## iron oxide (Fe2O3) (No. 60)
HSE06 results
volume: 15.9 Å³/atom
experimental value: Fe2O3 (R-3c): volume 10.04 Å³/atom (diffraction)

## lithium magnesium aluminum oxide (LiMgAlO3) (No. 151)
r²SCAN results
magnetic moment: 0.00 μB/atom

## Lu2MgAl4Te4S6 (No. 164)
HSE06+D3 results
volume: 25.2 Å³/atom

## ZnBrCl (I212121)
r²SCAN results
magnetic moment: 0.00 μB/atom

## ordered In0.2Ga0.8Sb (No. 44)
HSE06 results
magnetic moment: 0.00 μB/atom

## yttrium manganese iridium boride (Y2MnIr5B2) (No. 127)
r²SCAN results
density: 13.97 g/cm³
cohesive energy: 6.70 eV/atom
states at Fermi level: 0.39 per eV per atom

## niobium manganese cobalt boride (Nb2MnCo5B2) (No. 127)
r²SCAN results
volume: 11.0 Å³/atom

## Sc2ON (No. 194)
r²SCAN results
formation energy: -2.68 eV/atom

## tetragonal As2O5
G0W0@r2SCAN (with r2SCAN's spin-orbit coupling added) results
calculated least direct gap by G0W0 with spin-orbit coupling: 4.73 eV
calculated excess of the least direct gap over the band gap by G0W0 with spin-orbit coupling: 0.00 eV

## Sn2Ge3Si14 (No. 20)
HSE06 results
calculated least direct gap: 1.14 eV

## Mg4Po3Se (I-42m)
r²SCAN results
volume: 33.8 Å³/atom

## Ba3GeO5 (No. 140), (111) facet
r²SCAN results
surface energy: 0.84 J/m2

## intermetallic NiPtBe2 (No. 225), (100) facet, no spin
r²SCAN results
work function: 4.48 eV

## AgCuMgSiTe4 (No. 82)
HSE06 results
formation energy: -0.40 eV/atom

## Y3Co2B2N3 (I4/mmm)
r²SCAN results
density: 6.25 g/cm³
energy above competing phases: -3 meV/atom
cohesive energy: 6.16 eV/atom
states at Fermi level: 0.21 per eV per atom

## Ni(HCO3)2 (Pbca)
r2SCAN+U results
calculated band gap: 4.05 eV

## potassium rhodium phosphide (KRh5P3) (No. 129), He_i
r²SCAN results
binding energy of one added He atom: -0.28 eV
volume that one added He atom takes up: 8.3 Å³
change of the cell's net moment with one He atom added: 0.00 μB

## La3Bi2Ga3O12 (Ia-3d)
r²SCAN results
volume: 14.6 Å³/atom

## Mn4O7 (R-3)
r2SCAN+U results
shear modulus: 33 GPa
Young's modulus: 89.5 GPa

## cubic antiperovskite Ca3SbN, no spin
r²SCAN results
calculated least direct gap: 0.74 eV

## calcium yttrium gallium sulfide (CaY4GaS4) (No. 87), (001) facet
r²SCAN results
remark: on (001), N next to Ca and Y, H to Ga and Y
energy of NH3's fragments side by side in r2SCAN: -1.09 eV

## SrGeO2 (No. 11)
PBEsol results
volume: 18.0 Å³/atom

## LiGdZn6Ni8(CN)32 (No. 16)
r²SCAN results
remark: the magnetic order is undecided
magnetic moment: 0.09 μB/atom

## bismuth nickel oxide (Bi2NiO4) (No. 130)
r2SCAN+U results
bulk modulus: 71 GPa